Computed values

According to HSE06, a neutral Ir vacancy (5-fold site) in La2Ir3PtSn4 in P-4m2 (30-atom cell) has a D(E) averaged from about 0.4 eV below to about 0.4 eV above EF of 0.518 states/eV per atom. At the r2SCAN level, a Ru dopant on an Ir site in A15 V3Ir (substituted fraction x = 1/8) shows an a of 4.754 Å, a mean distance between the dopant and its 12 nearest neighbours of 2.652 Å and a volume change per atom of -0.123 %. According to SOGGA, orthorhombic TaV2Ni in Ama2 has an E_f of -0.10 eV/atom. According to HISS, cubic FrK2As (110) in Fm-3m (5.9 Å thick film) has a theoretical min. direct gap of 0.400 eV. According to N12-SX, the (110) surface of RbLiO in Pnma (9.2 Å film) has a theoretical E_gap of 1.67 eV. According to r2SCAN, the neutral N interstitial in tetragonal ZrPd14Bi in P4/mmm (32 atoms/cell) has a maximum host-atom displacement Δr_max of 0.249 Å. According to LDA, Y6AlTe2 in P-62m (remark: doubtful: it includes the strain energy of another functional's geometry) has an E_f of -0.73 eV/atom. According to HSE06, a neutral Te vacancy (next to 1 Cd and 3 Zn) in trigonal Cd4Zn4S5Te3 in P3m1 (relative to the pure elements, supercell of 48 atoms) has a formation enthalpy of 3.14 eV. At the optB88-vdW level, MnPdP in P4/nmm shows a D(E) averaged from about 0.2 eV below to about 0.2 eV above EF of 0.412 states/eV per atom, a spin polarisation near the Fermi level of -49.58 % and a largest single-site spin moment (m_max) of 1.928 Bohr magnetons. According to PBEsol, a neutral P vacancy (site 1 of 2) in monoclinic ordered LaP0.8Sb0.2 in C2/m (30 atoms/cell) has a D(E) averaged from about 0.4 eV below to about 0.4 eV above EF of 0.314 states/eV per atom. At the PBEsol+DMFT level, a slab cut parallel to the (001) plane of TaRh (approximately 11 Å in thickness, {0001}-oriented in the parent hexagonal frame, iridium in place of the outermost rhodium) shows a largest screened d-shell local moment in the paramagnetic phase of 0.052 Bohr magnetons, a max. instantaneous d moment of 1.262 Bohr magnetons and a m*/m_band of 1.017. At the PBEsol level, tetragonal Sc2NiPtCu2Sn2 in P-4m2 shows a D(E) averaged from about 0.4 eV below to about 0.4 eV above EF of 0.377 states/eV per atom. According to mBEEF, orthorhombic Ca3Mg2In3 in Immm has a D(E) averaged from about 0.2 eV below to about 0.2 eV above EF of 0.407 states/eV per atom. According to HISS, the (100) surface of V4NiGa in Cmmm (7.8 Å film) (remark: doubtful: it includes the strain energy of another functional's geometry) has a surface energy γ of 2.59 J/m^2. According to r2SCAN, the (110) surface of Hf4Ru5Sn in P4/mmm (9.1 Å film) has an average nearest-neighbor distance ⟨dNN⟩ of 2.696 Å, a film thickness t from the outermost nuclear positions of 7.539 Å and a smallest interatomic separation of 2.624 Å. At the PBEsol level, Cl substituting for C in Ti3AlC2 in P63/mmc (1 in 16) shows a D(E) averaged from about 0.4 eV below to about 0.4 eV above EF of 0.367 states/eV per atom. At the r2SCAN level, a Cd dopant on an Al site in orthorhombic CsAlSe2 in Ama2 (substituted fraction x = 1/8) shows an a of 6.194 Å, a lattice parameter b of 13.16 Å, a length of lattice vector c of 7.693 Å, a mean distance between the dopant and its 4 nearest neighbours of 2.654 Å and a volume change per atom of 1.086 %. At the PBEsol level, trigonal RbK3Na2As2 (11-20) in P3m1 (10.6 Å thick film) shows a surface energy γ of 0.31 J/m^2. According to HSE06, a neutral Au vacancy (site 3 of 3) in tetragonal TaAu5 in P4/mmm (gold-rich, 24 atoms/cell) (remark: doubtful: it includes the strain energy of another functional's geometry) has a formation enthalpy of 1.87 eV. At the PBEsol level, trigonal Ra2SrCd6As6 in P-31m shows an enthalpy of mixing ΔH_mix from the P-3m1 end members RaCd2As2 and SrCd2As2 of 9.866 meV/atom. At the HSE06 level, tetragonal LaPtAuAl2 in P4/nmm shows a theoretical E_gap of 0.00 eV. At the HSE06 level, RhPt2Cu5 in I4/mmm shows a D(E) averaged from about 0.4 eV below to about 0.4 eV above EF of 0.548 states/eV per atom. According to N12, cotunnite-type calcium dihydride has a cell volume per atom of 11.3 Å³/atom. Experimentally, it has a volume of 12.23 Å³/atom (293 K, diffraction). According to LDA (VWN), rhombohedral Ag4Al3 in R3 has a theoretical E_gap of 0.00 eV.